First-principles data

## CaY2As2Br2 (R-3m)
PBE results
atomic volume: 31 A^3/atom

## VIBr2 (P-1)
r²SCAN+U+rVV10 results
remark: the magnetic order is undecided
max. atomic moment: 1.89 μB
magnetisation μ0M: 0.19 T
E(lowest non-FM order) − E(FM): 1 meV per magnetic atom

## Ta3As2O10F (C2)
PBEsol results
magnetic moment: 0.0 μ_B/atom

## CuRuO2 (R-3m)
r²SCAN results
max. atomic moment: 0.73 μB
magnetisation μ0M: 0.26 T
absolute value of the spin polarization at EF: 100 %
E(lowest non-FM order) − E(FM): 2 meV per magnetic atom

## Pd3P2S8 (P-3m1)
PBE results
mass density: 3.05 g/cm3
energy relative to competing phases: -57 meV per atom
cohesive energy: 3.62 eV/atom

## RbNaCr2O4 (R-3m)
r²SCAN+U results
magnetic moment: 0.0 μ_B/atom

## Tc2P3 (C2/m)
r²SCAN results
calculated bandgap energy: 0.0 eV

## Fe2Co4GaSi (I4_1/amd)
r²SCAN results
max. atomic moment: 3.01 μB
magnetisation μ0M: 1.44 T
absolute value of the spin polarization at EF: 100 %
E(lowest non-FM order) − E(FM): 302 meV per magnetic atom

## NbVCl6 (P-31m)
r²SCAN+rVV10 results
heat of formation: -1.7 eV/atom

## Ra2SrBi2 (P-3m1)
r²SCAN+rVV10 results
magnetic moment: 0.0 μ_B/atom

## V3O5 (Cc)
r²SCAN+U results
max. atomic moment: 1.44 μB
magnetisation μ0M: 0.73 T
E(lowest non-FM order) − E(FM): 15 meV per magnetic atom
measured: V3O5 (P2/c): ordered moment = 1.05 μB (for V, 1.5 K, neutron powder diffraction)

## PaScC2 (I4_1/amd)
r²SCAN results
modulus of elasticity in shear: 87.7 GPa
modulus of elasticity: 223 GPa